First-principles data

Formula; Space group; Case; observed; Theory; Remark; Result
Bi2CuZr6; P-62m, #189; -; -; LAK; doubtful: it includes the strain energy of another functional's geometry; E_f -0.26 eV/atom
ZrPt3S4Se4; P3m1; at 1 GPa; -; r2SCAN+D3(BJ); -; "lattice constant a 3.655 Å; c lattice constant 21.08 Å; calculated density 7.630 g/cm3; average nearest-neighbor distance ⟨dNN⟩ 2.489 Å; average nearest-neighbor distance at the 6-coordinate Zr site 2.560 Å"
V2WTaSe8; Imm2, #44; FM; -; rVV10; -; E_f -0.61 eV/atom
W3NbSe5Te3; P3m1, #156; -1.5% [0001] uniaxial strain; -; r2SCAN+rVV10; -; "mean density of states in a window of roughly ±0.4 eV centred on EF 0.237 states/eV per atom; elastic strain energy 0.851 meV atom⁻¹; stress along the uniaxial loading direction (positive for tension) -0.836 GPa"
Sn2Ag2Sr; Pmmn, #59; -; -; LDA; doubtful; mean density of states in a window of roughly ±0.2 eV centred on EF 0.470 states/eV per atom
CuPbO2; Cmmm, #65; in the unit cell of CaCuO2; -; PBEsol; -; "mean density of states in a window of roughly ±0.2 eV centred on EF 0.303 states/eV per atom; Hill shear modulus 44.43 GPa; VRH Young's modulus 125.1 GPa; VRH Poisson's ratio 0.408; longitudinal sound speed in the polycrystalline material 5.128 km s⁻¹; isotropic aggregate VS 2.019 km s⁻¹"
K2PbI4; Imma; -; -; HSE06; -; E_f -1.20 eV/atom
LaNiO6Br; P312; -; -; CHGNet 0.3.0 (machine-learned potential); not the ground state; "single-crystal elastic constant C44 32.64 GPa; VRH Poisson's ratio 0.386; longitudinal sound speed in the polycrystalline material 5.674 km s⁻¹; isotropic aggregate VS 2.447 km s⁻¹; θD from the mean sound velocity 350.3 K"
Ir5Au; P4/mmm; -; -; PBEsol; -; "single-crystal elastic constant C33 456.1 GPa; single-crystal elastic constant C44 154.1 GPa; VRH Poisson's ratio 0.294; longitudinal sound speed in the polycrystalline material 4.947 km s⁻¹; isotropic aggregate VS 2.671 km s⁻¹; θD from the mean sound velocity 363.4 K"
Ga5CoDy; P4/mmm, #123; -; -; PBEsol; -; total magnetic moment per atom 0.65 μB/atom
Sn2PbTe3; P-3m1, #164; -; -; r²SCAN; -; lowest optical-branch frequency at the BZ center (negative for an imaginary mode) -33.53 1/cm
CuCo; P-3m1, #164; at 10 GPa; -; PBEsol; -; mean atomic volume 10.4 Å³/atom
α-diarsenic tritelluride; C2/m, #12; (100) plane strained biaxially by -1.6%; unstrained As2Te3 (C2/m): band gap = 1.0 eV (298 K); LDA; -; calculated min. direct gap 0.490 eV
copper germanium sulphide; Imm2, #44; (100) in-plane biaxial strain of +4.5%, no out-of-plane cell relaxation; -; WC; -; mean density of states in a window of roughly ±0.2 eV centred on EF 0.101 states/eV per atom
PtCs4O4; C2/m, #12; (001) in-plane biaxial strain of +3%, no out-of-plane cell relaxation; -; SevenNet-0 (machine-learned potential); -; "elastic strain energy 8.177 meV atom⁻¹; average in-plane stress (tensile positive) 1.491 GPa"
Pb2Cd3Se4Te; R3m, #160; -; -; optB88-vdW; -; mean atomic volume 35.4 Å³/atom
MnRhCoAl; F-43m; -; -; OFR2; -; total magnetic moment per atom 1.01 μB/atom
anti-K2NiF4-type K4OBr2; -; +1% [110] uniaxial strain; -; HSE06@PBE; -; calculated energy gap 2.48 eV
Tl6Zr; Fm-3m, #225; -; -; PET-MAD-S 1.6 (machine-learned potential); -; lowest optical-branch frequency at the BZ center (negative for an imaginary mode) 20.14 1/cm
TaCs2Cl6; P-3m1, #164; in the unit cell of Cs2TaBr6; -; r²SCAN; -; mean density of states in a window of roughly ±0.2 eV centred on EF 1.411 states/eV per atom
HfTiSSe3; Pm; +4.5% shear strain between [010] and [100]; -; HSE06+D3(BJ); -; calculated energy gap 0.49 eV
Al5Cu3NiIr; P4mm, #99; -; -; MACE-MPA-0 (machine-learned potential); without LO-TO splitting; highest Γ-point phonon frequency 353 1/cm
Ga2Ni4GdLa; P-6m2, #187; at 12 GPa; -; PBEsol+U; -; total magnetic moment per atom 0.89 μB/atom
trichromium dicarbide; Cmcm, #63; -; Cr3C2 (Pnma): volume = 9.02 Å³/atom (diffraction); HSE12; -; mean atomic volume 8.5 Å³/atom